{"formula": "Li2TaNbO6", "sg": "R-3", "case": "-1% biaxial strain in the (0001) plane", "xc": "SevenNet-l3i5 (machine-learned potential)", "volume [Å³ per atom]": 10.9}
{"formula": "TiReS3Se", "sg": "P3m1", "xc": "PBE+D3(BJ)", "density [g/cm³]": 6.286, "mean distance to the nearest neighbour [Å]": 2.425, "lattice constant a [Å]": 3.279, "lattice constant c [Å]": 11.61, "mean distance from the Ti site to its 6 nearest neighbours [Å]": 2.420}
{"formula": "rutile-type zirconium oxide", "case": "-1.5% biaxial strain in the (001) plane", "experimental value": "unstrained ZrO2 (monoclinic, P21/c): smallest direct gap = 5.3 eV (electron energy loss spectroscopy)", "xc": "HSE06@PBE", "calculated smallest direct gap [eV]": 5.641}
{"formula": "ordered Hf0.5Zr0.5S2", "sg": "P-3m1", "case": "+0.8% biaxial strain in the (0001) plane", "xc": "HSEsol", "calculated band gap [eV]": 1.47}
{"formula": "strontium aluminum niobate (Sr2AlNbO6)", "sg": "P4/mmm", "xc": "SevenNet-l3i5 (machine-learned potential)", "bulk modulus [GPa]": 162}
{"formula": "zinc-blende ZnS", "sg": "F-43m", "case": "+3% biaxial strain in the (001) plane, other dimensions held", "experimental value": "unstrained ZnS (zinc blende, F-43m): band gap = 3.7 eV", "xc": "GW (G0W0@PBE)", "calculated smallest direct gap [eV]": 2.790}
{"formula": "ordered Cd0.2Hg0.8S", "sg": "I-4m2", "xc": "DFT-PBE", "density [g/cm³]": 6.651, "mean distance to the nearest neighbour [Å]": 2.590, "lattice constant a [Å]": 4.239, "lattice constant c [Å]": 29.87, "mean distance from the S site to its 4 nearest neighbours [Å]": 2.593}
{"formula": "ordered In0.6Ga0.4As0.2Sb0.8", "sg": "R3m", "case": "-2.4% biaxial strain in the (0001) plane, other dimensions held", "xc": "DFT-PBEsol", "calculated band gap [eV]": 0.00}
{"formula": "arsenic(III) iodide (AsI3)", "sg": "R-3", "case": "-1.6% uniaxial strain along [1-100]", "experimental value": "unstrained AsI3 (R-3): volume = 40.19 Å³/atom (diffraction)", "xc": "r2SCAN+D3(BJ)", "volume [Å³ per atom]": 38.1}
{"formula": "ordered Hf0.75Zr0.25O2", "sg": "Pmm2", "case": "+1% uniaxial strain along [001]", "xc": "DFT (LDA)", "electron effective mass [electron masses]": 0.92}
{"formula": "B1 zirconium mononitride", "case": "+3% uniaxial strain along [111], other dimensions held", "xc": "DFT-PBEsol", "density of states within about 0.2 eV of the Fermi level [states/eV per atom]": 0.334, "mean Fermi velocity [10⁵ m/s]": 9.902, "energy relative to the unstrained cell [meV/atom]": 13.89, "uniaxial stress, positive in tension [GPa]": 12.38}
{"formula": "Sn8SSe5Te2", "sg": "Pm", "xc": "rev-vdW-DF2", "density [g/cm³]": 5.951, "mean distance to the nearest neighbour [Å]": 2.790, "lattice constant a [Å]": 4.575, "lattice constant b [Å]": 4.235, "lattice constant c [Å]": 23.50, "β of the conventional cell [°]": 90.25}
{"formula": "Zn2Al2O5", "sg": "P63/mmc", "case": "at 12 GPa", "xc": "DFT-r2SCAN", "electron effective mass [electron masses]": 0.36}
{"formula": "CoAl", "sg": "R-3m", "case": "spins alternating (11-20) planes", "experimental value": "CoAl (cubic, Pm-3m): density = 6.04 g/cm³ (theoretical density)", "xc": "DFT-PBE", "density [g/cm³]": 5.833, "mean distance to the nearest neighbour [Å]": 2.488}
{"formula": "ScPb2TaO6", "sg": "Amm2", "xc": "rev-vdW-DF2", "hole mass (harmonic mean over directions) [m_e]": 0.584}
{"formula": "21R-carborundum", "sg": "R3m", "experimental value": "band gap = 2.86 eV (21R, 4.2 K, indirect, exciton gap (exciton binding energy not added))", "xc": "DFT-r2SCAN", "calculated band gap [eV]": 2.22}
{"formula": "Pb2HfTiO6", "sg": "R3m", "xc": "DFT-HSE06", "remark": "doubtful: the step to a band edge, which was taken from another method's bands, may not hold here", "calculated band gap [eV]": 4.16}
{"formula": "ScInAl2O6", "sg": "P-3m1", "xc": "GW (G0W0@PBE)", "calculated band gap [eV]": 4.48}
{"formula": "KLi2Mn6O12", "sg": "P-3", "xc": "PBE+U", "volume [Å³ per atom]": 10.5}
{"formula": "Ta3CN2", "sg": "Amm2", "case": "+0.8% uniaxial strain along [100]", "xc": "DFT-PBEsol", "remark": "doubtful: the average over energy may be far from the value at the Fermi level itself, and can even change the other way", "density of states within about 0.2 eV of the Fermi level [states/eV per atom]": 0.221}
{"formula": "HfZr2TiO8", "sg": "C222", "xc": "SCAN", "volume [Å³ per atom]": 13.4}
{"formula": "ZrSnS4", "sg": "P-3m1", "xc": "GW (G0W0@PBE)", "calculated smallest direct gap [eV]": 2.364}
{"formula": "ordered ZnS0.5Se0.5", "sg": "R3m", "case": "at 3 GPa", "xc": "HSE06@PBE", "calculated band gap [eV]": 2.54}
{"formula": "SrMg2In", "sg": "P4/mmm", "xc": "PBEsol+D3", "density of states within about 0.2 eV of the Fermi level [states/eV per atom]": 0.515, "mean Fermi velocity [10⁵ m/s]": 6.923}
{"formula": "WMoS4", "sg": "P-3m1", "case": "+0.5% biaxial strain in the (0001) plane", "xc": "PBE+D3(BJ)", "lattice constant a [Å]": 3.168, "lattice constant c [Å]": 24.19, "density [g/cm³]": 6.447, "mean distance to the nearest neighbour [Å]": 2.407, "shortest distance from W to its first shell of neighbours [Å]": 2.410, "longest distance from W to its first shell of neighbours [Å]": 2.410}
{"formula": "ordered LiCl0.75Br0.25", "sg": "C2/m", "case": "-2.4% biaxial strain in the (010) plane", "xc": "PET-OMat-S+D3(BJ) (machine-learned potential)", "volume [Å³ per atom]": 16.2}
{"formula": "SrAu5", "sg": "P6/mmm", "experimental value": "volume = 21.10 Å³/atom (diffraction)", "xc": "MACE-MPA-0 (machine-learned potential)", "volume [Å³ per atom]": 22.1}
{"formula": "Hf5CN4", "sg": "R-3m", "xc": "rSCAN", "remark": "doubtful: it includes the strain energy of another functional's geometry", "formation energy [eV per atom]": -1.87}
{"formula": "Ta2MnFe", "sg": "P4/mmm", "xc": "DFT (LDA)", "density of states within about 0.2 eV of the Fermi level [states/eV per atom]": 0.713, "mean Fermi velocity [10⁵ m/s]": 3.480, "spin polarisation near the Fermi level [%]": 49.85, "largest spin moment on one atom [μB]": 0.787}
{"formula": "ordered SrHf0.5Ti0.5O3", "sg": "Pmm2", "xc": "DFT-PBE", "formation energy [eV per atom]": -3.26}
{"formula": "CrSi2-type HfSn2", "case": "+1.2% biaxial strain in the (0001) plane", "xc": "DFT-PBE", "volume [Å³ per atom]": 23.7}
{"formula": "SnZnTe2", "sg": "R-3m", "case": "at 3 GPa", "xc": "DFT-PBEsol", "density of states within about 0.2 eV of the Fermi level [states/eV per atom]": 0.323, "mean Fermi velocity [10⁵ m/s]": 8.537}